Simulation summary

GLLB-SC run on LiCuGa2Se2S2 in C2, +1.2% biaxial strain in the (010) plane finished: calculated smallest direct gap = 2.654 eV
DFT (PBEsol) run on Ag6Au2TeSe3 in R3 finished: bulk modulus = 66 GPa
MACE-MPA-0 (machine-learned potential) run on Mg3Zn3S2Se2Te2 in C2, no. 5 finished: volume = 26.3 Å³ per atom
PET-OMat-S (machine-learned potential) run on LiIn2AsS2 in I-4m2, no. 119 finished: bulk modulus = 39 GPa
N12 run on chalcopyrite CuInSe2 in I-42d, +2.4% biaxial strain in the (110) plane finished: energy relative to the unstrained cell = 8.187 meV/atom, mean in-plane stress, positive in tension = 2.352 GPa
DFT (r2SCAN) run on SrCaMgPBi in Cmc2_1, no. 36 (remark: doubtful) finished: mean electronic relative permittivity = 8.638, long-wavelength refractive index (mean over directions) = 2.939
r2SCANh+SOC run on Ag3AsS4 in Pmn2_1, no. 31 finished: calculated smallest direct gap = 1.552 eV
OFR2 run on L12 FePd3, biaxially strained by +4.5% in the (110) plane, cell otherwise fixed finished: density of states within about 0.2 eV of the Fermi level = 0.848 states/eV per atom, mean Fermi velocity = 3.114 10⁵ m/s, spin polarisation near the Fermi level = -47.71 %, largest spin moment on one atom = 3.385 μB, energy relative to the unstrained cell = 67.71 meV/atom, mean in-plane stress, positive in tension = 15.44 GPa [measured: unstrained FePd3 (AuCu3 type, Pm-3m): ordered moment 2.73 μB (for Fe, literature value, atomic order possibly incomplete)]
DFT (PBEsol) run on IrCu3 in Pmm2, no. 25 finished: longitudinal speed of sound in a polycrystal = 4.725 km/s, transverse speed of sound in a polycrystal = 2.115 km/s, elastic Debye temperature = 308.5 K
r2SCAN+SOC run on V2Au in C2/m, no. 12, ε_[001] = -2.4%, uniaxial finished: volume = 14.5 Å³ per atom
hybrid DFT (HSE06) run on ordered Cs0.5K0.5NaTe in P4mm, no. 99, under biaxial strain of +2.4% in the (110) plane finished: strain normal to the (110) plane = -1.615 %
mBEEF run on Zr2NiSi2 in P4/mbm, no. 127 finished: formation energy = -0.80 eV per atom
hybrid DFT (HSE06) run on ScTaAg8 in P4/m, no. 83 finished: density of states within about 0.2 eV of the Fermi level = 0.265 states/eV per atom, shear modulus (Hill average) = 41.21 GPa, Young's modulus (Hill average) = 109.7 GPa, elastic constant C11 = 145.6 GPa, elastic constant C12 = 75.24 GPa, elastic constant C13 = 99.60 GPa
DFT (PBEsol) run on LaNi3Cu2 in P6/mmm, no. 191, biaxially strained by +2.4% in the (0001) plane, cell otherwise fixed finished: calculated band gap = 0.00 eV [measured: unstrained LaNi3Cu2 (Haucke compound, P6/mmm): band gap 0 eV (a metal, no gap)]
DFT (PBEsol) run on Cs2GaF5 in P4/mmm (remark: without LO-TO splitting) finished: highest zone-center phonon frequency = 492 cm⁻¹
r2SCAN+rVV10 run on KBrCl2 in R-3m, no. 166, +4.5% [1-100]/[0001] shear strain finished: calculated smallest direct gap = 2.872 eV
hybrid DFT (HSE06) run on beta-cristobalite-type GeO2 in I-42d, no. 122, ε_[001] = +2.4%, uniaxial finished: volume = 16.6 Å³ per atom [measured: unstrained GeO2 (P42/mnm): volume 9.26 Å³/atom (diffraction)]
DFT (PBEsol) run on Ca3Cu2Zn2P4 in P-3m1, no. 164 finished: lowest optical phonon at the zone centre (negative if imaginary) = 59.44 cm⁻¹
DFT-LDA run on MoAlO4 in Cmmm, no. 65 finished: density of states within about 0.2 eV of the Fermi level = 0.225 states/eV per atom
HSE06+D3(BJ) run on In3GaSe3S in R3m, at 3 GPa finished: calculated smallest direct gap = 1.367 eV
SOGGA11 run on ordered Cd0.2Hg0.6Zn0.2Se in Imm2, no. 44, pressurized to 2 GPa (remark: without LO-TO splitting) finished: highest zone-center phonon frequency = 201 cm⁻¹
HISS+SOC run on CsSiTe3 in P-1 finished: calculated band gap = 2.01 eV
r2SCAN+D3(BJ) run on Th3Te3H3IBr2 in Cm (remark: without LO-TO splitting) finished: highest zone-center phonon frequency = 1022 cm⁻¹
DFT (PBEsol) run on TiTaW2 in F-43m finished: volume = 16.0 Å³ per atom
DFT (PBEsol) run on Tl3IBr2 in Immm, no. 71 finished: bulk modulus = 20 GPa
DFT-LDA run on Al6TeSe5 in C2/m, no. 12 finished: volume = 20.2 Å³ per atom
CHGNet 0.3.0 (machine-learned potential) run on MnAlF5 in Immm, +0.8% biaxial strain in the (100) plane finished: lowest optical phonon at the zone centre (negative if imaginary) = -27.35 cm⁻¹
DFT (PBEsol) run on CoPd8 in I4/mmm, no. 139 finished: bulk modulus = 205 GPa
MGGAC run on SnTe in Pnma finished: calculated smallest direct gap = 1.004 eV [measured: SnTe (Fm-3m): band gap 0.2 eV]
DFT (r2SCAN) run on Li2SiTeO6 in R3 finished: formation energy = -2.05 eV per atom
DFT (r2SCAN) run on Ag2AlBSe4 in I-4, no. 82 finished: volume = 21.8 Å³ per atom
DFT (r2SCAN) run on TaPt in Pmma (remark: doubtful: the average over energy may be far from the value at the Fermi level itself, and can even change the other way) finished: density of states within about 0.2 eV of the Fermi level = 0.772 states/eV per atom